Calculated properties

GaAlPSb (Pmm2) by optB88-vdW (remark: without LO-TO splitting) => highest phonon wavenumber at q = 0 (without LO–TO splitting) 380 1/cm
monoclinic InGa₂Al₂As₅ (Cm), (001)-plane biaxial strain: +2%, cell clamped out of plane by r2SCAN+D3(BJ) => theoretical smallest valence-to-conduction band gap at the same k-point 1.006 eV
cubic Ba₂CuWO₆ (Fm3̄m) by DFT (PBEsol) => near-Fermi-level density of states (DOS, window half-width ≈ 0.2 eV) 0.210 states/eV per atom, spin polarization ratio near the Fermi energy -86.61 %, highest spin magnetic moment among all atomic sites 0.612 μB
rhombohedral In₂Al₂P₃As (R3m), biaxially strained by -3.6% in the (0001) plane by LAK => reciprocal of the direction-averaged inverse hole effective mass 0.309 m_0
cubic CrFeCoSi (F4̄3m), P = 20 GPa by DFT (r2SCAN) (remark: doubtful) => net spin moment 0.75 μ_B/atom [experiment: CrFeCoSi (alloy, Fm-3m) at ambient pressure: saturation moment per atom = 0.705 μB (saturation magnetization)]
InB3N4 (P-43m) by rSCAN => atomic volume 8.0 Å³/atom
orthorhombic CdZnSSe (Pmm2), -0.8% strain applied along the [001] axis by DFT (PBE) => atomic volume 24.7 Å³/atom
orthorhombic GeSi₂C₃ (Imm2) by DFT (PBE) => a-axis lattice constant 2.941 Å, lattice constant b 3.217 Å, c-axis lattice parameter 14.35 Å, volumetric mass density 4.033 g/cc, mean distance to the closest neighbouring atom 1.837 Å
TiSSe, 2D sheet, at the lattice parameters of SnSSe by HSE06+SOC (remark: doubtful) => electron affinity χ 5.16 eV
tetragonal Sr₂ZrRuO₆ (P4/mcc) by DFT-LDA => atomic volume 12.5 Å³/atom
GeSnO4 (I41md) by HSE06@PBE => theoretical bandgap 2.50 eV
cubic Cd₂AgZn (Fm3̄m) by DFT (PBE) => volumetric mass density 8.662 g/cc, mean distance to the closest neighbouring atom 2.915 Å, a-axis lattice constant 6.733 Å, average Cd-site bond length (8 nearest neighbors) 2.915 Å
cubic Sr₂RuSnO₆ (Fm3̄m) by DFT-LDA => near-Fermi-level density of states (DOS, window half-width ≈ 0.2 eV) 0.455 states/eV per atom, spin polarization ratio near the Fermi energy -76.83 %, highest spin magnetic moment among all atomic sites 1.302 μB
Pb2TiSnO6 (Pmm2) by DFT-LDA => electron effective mass m* 0.58 m_0
trigonal ordered Sc₀.₅In₀.₅N (P3m1) by revPBE+D3(BJ)-ATM => atomic volume 14.9 Å³/atom
Heusler TiFe2Sn (Fm-3m) by DFT (r2SCAN) => theoretical smallest valence-to-conduction band gap at the same k-point 0.426 eV
monoclinic AsP₂ (P2₁/m) by DFT-LDA => near-Fermi-level density of states (DOS, window half-width ≈ 0.4 eV) 0.328 states/eV per atom
hexagonal Ti₆GaBSb (P6̄), P = 12 GPa by DFT (PBEsol) => theoretical bandgap 0.00 eV
monoclinic WMoS₂Se₂ (Cm), biaxially strained by -1.5% in the (100) plane by r2SCAN+D3(BJ) => maximum first-shell S–neighbour separation r_max 2.405 Å, lattice strain Δd/d0 of the (100) planes 0.873 %
cubic ordered Al₀.₇₅Sc₀.₂₅N (P4̄3m), under uniaxial strain of +1.6% in the [110] direction, other dimensions fixed by DFT (PBE) => E_strain 2.694 meV/atom, σ_uniaxial (tensile > 0) 4.746 GPa
wurtzite InN (P63mc) by PET-OMAD-S (machine-learned potential) => atomic volume 15.5 Å³/atom [experiment: volume = 15.39 Å³/atom (diffraction)]
monoclinic In₂GaAlO₆ (Cm) by DFT-LDA => theoretical smallest valence-to-conduction band gap at the same k-point 1.511 eV
MgCdSe2 (P63mc), on the lattice of MgZnSe2 by DFT (PBE) => lowest q = 0 optical phonon frequency ν_opt (minus sign if imaginary) 23.58 1/cm
orthorhombic InGa₂P₃ (Imm2), at the lattice parameters of InGa₂As₃ by DFT-LDA => theoretical smallest valence-to-conduction band gap at the same k-point 0.506 eV